First-principles data

crystal  space group  case  functional  remark  calculated VBM–CBM gap [eV]  observed
CaB₂Se₄  Cccm  keeping the CaB₂S₄ lattice  DFT-HSE06  -  1.95  -
KF₂H  R3̄m  -  DFT-r2SCAN  -  7.38  -
chalcopyrite silver thioaluminate  -  sheared by +4.5% between the [110] and [001] axes  DD-RSH-CAM  doubtful: differences from other cells or methods may come from unequal k-meshes, smearings or other settings  3.64  unstrained AgAlS2 (chalcopyrite, I-42d): band gap = 3.13 eV
SrCd2As2  P-3m1  -0.8% uniaxial strain along [0001]  HSE06@PBE  -  0.81  -
SnZrS₂Se₂  C2/m  -  rev-vdW-DF2  -  0.00  -
CaIn₂SnO₆  R3̄  -  DSH  -  5.18  -
In7P2As4Sb  R3m  at 2 GPa  DFT-HSE06  -  0.00  -
Ca₃Mg₂Cu₂P₄  P3̄m1  -  GW (G0W0@HSE06)  -  1.14  -
CaNb₂S₆  C2/m  -3% [100] uniaxial strain  TASK  -  1.40  -
Fe₅B₂Si  I4/mcm  -  PBEsol+DMFT  -  0.00  band gap = 0 eV (metallic, no gap)
Cu₄CdHgCl₈  Amm2  -  DFT-PBEsol  -  0.19  -
Zr₄AuIn₃  P4/mmm  -  DFT-PBEsol  -  0.00  -
Al₄N₂PSb  Amm2  -  DFT-HSE06  -  0.00  -
CdPb₃Se₂Te₂  R3m  -  MN12-SX  -  1.30  -
h-ditungsten trinitride  -  +3.6% [0001] uniaxial strain, lateral dimensions fixed  HISS+SOC  -  0.00  -
PbRhF₆  R3̄  -  BEEF-vdW  -  0.00  -
Ga₂Al₈P₄Sb₅As  C2  biaxially strained by +2% in the (001) plane, cell otherwise fixed  DFT-PBEsol  -  0.58  -
carbon bisulfide  P6₃/mmc  -  HSE12s  -  0.00  -
Cu₂SiSe₄  I4̄2m  -  DFT-HSE06  -  0.00  -
ZrCo₆P₄  P6̄m2  -  DFT-PBEsol  -  0.00  -
magnesium aluminium oxide spinel  Fd3̄m  +1.5% [111] uniaxial strain  DFT-HSE06  -  7.05  -
Pt₃Ni₄Cu  I4/mmm  15 GPa  DFT-HSE06  -  0.00  -
Ca₂CrVO₆  C2/m  keeping the Ca₂CrTaO₆ lattice  DFT-r2SCAN  -  0.71  -
pyrite-type GeN₂  -  -3% [111] uniaxial strain  DFT-HSE06  -  4.19  -
C₁₆H₁₀ZnN₄O₂  P1̄  -1.2% [100] uniaxial strain  HSE06+D3  -  3.47  -
Hg₂SnSiAs₄  I4̄2m  -  SCAN  -  0.00  -
Zr₃TiTe₈  R3̄m  1 GPa  HSEsol  -  0.00  -
Sc4CSb2  I4/mmm  -  HSEsol  -  0.00  -
TaNbMo₂  Pmmm  under biaxial strain of -1% in the (010) plane  DFT-HSE06  -  0.00  -
anatase titanium(IV) oxide  I4₁/amd  -  BLYP  -  2.06  band gap = 3.2 eV (anatase, bulk)
Bi₂Sb₂S₃Te₃  P2/m  -  optB88-vdW  doubtful: the gap is so narrow that the bands may be crossed or inverted  0.13  -
CeAsSb  P4/nmm  -  DFT-HSE06  -  0.00  -